compound; space group; system; method; remark; magnetic moment [μ_B/atom]; measured
Ag3CoCu2; C2/m, no. 12; (100) surface, 8.2-Å-thick slab; HSE12; -; 0.33; -
FeNb2; I4/mmm, no. 139; -; vdW-DF-C09; -; 0.26; -
AlCuMnPt; -; thin film exposing the (110) face, thickness ~11 Å, Ga replacing the outermost Al atoms; PBEsol; -; 0.97; -
cubic perovskite FeO3Sr; Pm-3m, no. 221; -; PBEsol; -; 0.68; saturation moment per atom = 0.7 μB (in a saturating field, 4 K, pulsed-field magnetization along [111])
AsCuF5; C2/c, no. 15; nanosheet, 2-layer; HLE16; not the ground state; 0.00; -
Ag6Au2Mn; C2/m, no. 12; (001) surface, 12.1-Å-thick slab; LDA; -; 0.48; -
CoMn2V; Fm-3m, no. 225; (110) surface, 6.0-Å-thick slab; r2SCAN; doubtful; 1.45; -
NiRh4Zn; -; thin film exposing the (100) face, thickness: approx. 13 Å, indexing: ordered cell, substitution: Co for outermost Ni; HSE12s; -; 0.98; -
CoMnO6Y2; P21/c, no. 14; (010) surface, 11.1-Å-thick slab; r2SCAN+rVV10; -; 0.60; -
BaLaFeO4; I4mm; (100) surface, 5.6 Å film; r2SCAN; -; 0.71; -
Fe3Ir; R-3m, no. 166; (0001) surface, 4.3-Å-thick slab; PBEsol; -; 2.30; -
Co8Fe; I4/mmm, no. 139; (100) surface, 11.1-Å-thick slab; r2SCAN; -; 1.92; -
CdCo2F6; P-31m, no. 162; (11-20) surface, 10.3-Å-thick slab; r2SCAN; -; 0.67; -
UIr2Ge2; P4/nmm; (100) surface, 6.2 Å film; LDA; not the ground state; 0.32; -
Co4Ga3Hf2; C2/m, no. 12; -; TASK; -; 0.15; -
CrGaIrRu; -; thin film exposing the (110) face, thickness ~10 Å, Mo replacing the outermost Cr atoms; PBEsol; -; 0.32; -